Simulation summary

With rev-vdW-DF2, we obtain for La2SnBr2 (P-3m1) (remark: without LO-TO splitting) a top zone-centre optical mode of 151 cm⁻¹. With GW (G0W0 from r2SCAN), we obtain for CdGa4Sb4Se (R3m) a calculated minimum direct energy gap of 0.963 eV. Calculations on W3VMn8 (P3m1) with r2SCAN yield an average volume per atom of 12.0 Å3/atom. With HSE06, we obtain for Ta2SnO6 (C2/c) (at 20 gigapascals) an average volume per atom of 10.6 Å3/atom. Measurements on Ta2SnO6 (Cc) at ambient pressure find a volume of 12.85 Å³/atom (diffraction). With PET-OMat-S (machine-learned potential), we obtain for Ti5Ir3 (Im-3m) a lowest Γ-point phonon frequency excluding acoustic modes (imaginary reported as negative) of 106.3 cm⁻¹. With r2SCAN, we obtain for NaScRuH6 (F-43m) a me* of 0.83 mₑ. With rSCAN, we obtain for ordered Zr0.5Ti0.5PdSi (P-4m2) a harmonic average of the effective mass of holes over crystal directions of 0.699 mₑ. Calculations on LuNiPb (P6_3mc) (at 2 gigapascals) with PBEsol yield an electronic DOS in a window of about ±0.2 eV centered on the Fermi energy of 0.675 states/eV per atom. With HSE06, we obtain for Cd2SnO4 (Fddd) a threshold energy for strong absorption (10 per micrometer) of 3.074 eV, a reflectance at 589 nm of 14.62 %, an optical constant n at 589 nm of 2.238, an extinction coefficient κ (λ = 589 nm) of 0.016, an optical constant n at 193 nm of 1.986 and an extinction coefficient κ (λ = 193 nm) of 0.543. Calculations on Ta5Mn4Ir (P4/mmm) with PBEsol yield a bulk modulus of 264 GPa. Calculations on Co2Ni9As (P4/mmm) (-2.4% biaxial strain parallel to (001)) with PBEsol yield an out-of-plane strain normal to (001) of 2.749 %. Calculations on CrCo2B4 (Immm) with PET-OMat-S (machine-learned potential) yield a bulk modulus of 305 GPa. Calculations on Hf2PtS4Se2 (Cm) with r2SCAN+D3(BJ) (remark: doubtful) yield a me* of 1.15 mₑ. With r2SCAN, we obtain for Pt4Co4Ge (I4/mmm) a formation energy from the elements of -0.13 eV/atom. Calculations on ordered Hg0.4Cd0.6Se0.6Te0.4 (Cm) (constrained to the Hg2Zn3Se3Te2 lattice) with r2SCAN yield a calculated minimum direct energy gap of 0.467 eV. With PET-OMat-S (machine-learned potential), we obtain for Ba4Zn6TlCdSn8 (I-42m) a polycrystalline shear modulus in the Voigt-Reuss-Hill approximation of 17.75 GPa, a polycrystalline Young's modulus (Hill) of 46.39 GPa, a c11 of 64.30 GPa, a c12 of 25.40 GPa, a c13 of 29.62 GPa and a c33 of 62.25 GPa. Calculations on C6H12Cl2HgN4Te3 (P-1) with DD-r2SCANH yield a calculated band gap of 3.56 eV. With HSE06, we obtain for ordered Ta1.5Nb0.5WCo (Pmm2) (constrained to the Ta3NbW2Ru2 lattice) a magnetic moment of 0.31 Bohr magnetons per atom. With r2SCAN, we obtain for 15R-SiC (+1.6% [1-100] uniaxial strain) an average volume per atom of 10.4 Å3/atom. In the lab, unstrained SiC (P3m1) shows a volume of 10.34 Å³/atom (diffraction). With PBEsol, we obtain for rock-salt CaS an average volume per atom of 22.5 Å3/atom. In the lab, it shows a volume of 23.03 Å³/atom (diffraction). Calculations on MnFe2 (Fmmm) (+0.8% biaxial strain parallel to (001)) with MEAM (force field) yield an energy difference ΔE with respect to the unstrained lattice of 1.478 meV per atom and a mean in-plane stress σ∥ (positive = tensile) of 2.440 GPa. Calculations on ordered BiInTe1.5S1.5 (Pm) with vdW-DF3-opt1 yield a calculated minimum direct energy gap of 0.524 eV. With HSE06, we obtain for Ti3Pt2NiGe3 (P3m1) a calculated minimum direct energy gap of 1.739 eV and a harmonic average of the effective mass of holes over crystal directions of 0.696 mₑ. With SOGGA11, we obtain for Sr2GaSiN (P2_1/m) an average volume per atom of 24.5 Å3/atom.